DFT results

Sr3Fe2PdO9 [P-3m1] was studied in HSE, where its calculated gap of one spin equals 2.04 eV.
Ca4IrSn [C2/c] was studied in r²SCAN, where its resistivity times mean free path along worst axis equals 46.0 ×10⁻¹⁶ Ω m².
YAgAs2 [I4/mmm] was studied in r²SCAN, where its reflectance (450 nm) equals 44 %, its reflectance (550 nm) equals 46 %, its reflectance (633 nm) equals 48 % and its reflectance (650 nm) equals 48 %.
RbCoZrSe3 [P21/m] was studied in r²SCAN+rVV10, where its distance to the next valence band of its spin equals 0.23 eV.
Within r²SCAN+rVV10, USeI [Pmmn] is found to have a distance to the next valence band of its spin of 0.00 eV.
Within r²SCAN, YMgRu [P21/c] is found to have a nearest neighbours (Ru–Ru) of 2.39 Å, a nearest neighbours (Mg–Ru) of 2.73 Å and a nearest neighbours (Y–Ru) of 2.95 Å.
Within r²SCAN, ZrRhPtGa [I-4m2] is found to have an elastic constant (C11) of 231 GPa, an elastic constant (C12) of 197 GPa, an elastic constant (C13) of 153 GPa, an elastic constant (C33) of 307 GPa, an elastic constant (C44) of 60.3 GPa and an elastic constant (C66) of 148 GPa.
MoNi6Zn [P4/mmm] was studied in r²SCAN, where its shear modulus equals 106 GPa, its Young's modulus equals 274 GPa, its Poisson ratio equals 0.29, its density equals 9.48 g/cm³, its hydrostatic bulk modulus equals 222 GPa and its universal anisotropy index equals 0.68.
Within r²SCAN, Zr3TiGa2 [Cmmm] is found to have an electrons per atom (filled shells, Zr 4d) of 3.1, a band centre from the Fermi level (filled shells, Zr 4d) of -1.66 eV, an electrons per atom (filled shells, Ti 3d) of 2.8, a band centre from the Fermi level (filled shells, Ti 3d) of -1.12 eV, an electrons per atom (filled shells, Ga 4s) of 1.1 and a band centre from the Fermi level (filled shells, Ga 4s) of -6.67 eV.
Within r²SCAN+rVV10, LiTlNpSe3 [Cmcm] is found to have an electrons per atom (filled shells, Se 4p) of 4.5 and a band centre from the valence band top (filled shells, Se 4p) of -1.83 eV.
Within r²SCAN+U, La2Cu2O5 [P-1] is found to have a volume of 13.0 Å³ per atom. In experiments on La2Cu2O5 (Pbam), the volume is 12.52 Å³/atom (296 K, diffraction).
C7H6N4 [P21/c] was studied in r²SCAN+rVV10 shifted to the HSE06 gap, where its refractive index at 589 nm (at 35° from a) equals 1.58, its refractive index at 589 nm (along b) equals 1.92 and its refractive index at 589 nm (at 24° from c) equals 2.07.